VTi6SiC4 in P-6m2, +1% equibiaxial strain in (10-10) by GGA-PBEsol -> total magnetic moment per atom 0.1 Bohr magnetons per atom
WN in P63mc by PET-OMat-S (machine-learned potential) -> volume 12 Å^3/atom; vs experimental value: WN (P-6m2): volume = 10.23 Å³/atom (diffraction)
MoTiCN in R3m, in the unit cell of TiZrCN by GGA-PBEsol -> calculated bandgap energy 0.0 eV
Pb2TeS5 in C2/c by GGA-PBE (remark: doubtful: it includes the strain energy of another functional's geometry) -> formation energy from the elements -0.1 eV/atom
Cd2PI in R3m, -1.5% biaxial strain in the (0001) plane, other dimensions held by LDA -> strain energy 5.031 meV atom⁻¹, average in-plane stress (σxx + σyy)/2 (tensile > 0) -1.864 GPa
Pb4SSe3 in Pmm2, starting from the Pm structure by r²SCAN+rVV10 -> energy relative to the Pmm2 phase 0.00 meV atom⁻¹
Co2MoB4 in Immm, uniaxially strained by -1% along [001] by LDA -> volume 8 Å^3/atom; vs experimental value: unstrained Co2MoB4 (Immm): volume = 8.34 Å³/atom (diffraction)
Ni5Fe in P-3m1 by GGA-PBE -> lattice parameter a 2.495 Å, c 12.26 Å, calculated density 8.775 g/cm3, mean distance to the closest neighbouring atom 2.490 Å, min. Fe–1NN distance 2.495 Å, largest Fe–ligand distance in the first coordination shell 2.507 Å
GaBiN2 in P3m1 by GGA-PBE (remark: without LO-TO splitting) -> highest Γ-point phonon frequency 534 1/cm
Cd5HgS3Te3 in P3m1, +2% biaxial strain in the (11-20) plane by r²SCAN -> perpendicular strain ε⊥ along the (11-20) normal -2.055 %
WMoS2Te2, sheet, +1.2% biaxial strain in its plane by GGA-PBEsol -> orientationally averaged effective hole mass (harmonic average) 0.528 m_0, strain energy 3.329 meV atom⁻¹, avg. in-plane σ2D (tension > 0) 1.512 N/m
MoWS4 in Pm, +1.5% equibiaxial strain in (001) by rev-vdW-DF2 -> volume 18 Å^3/atom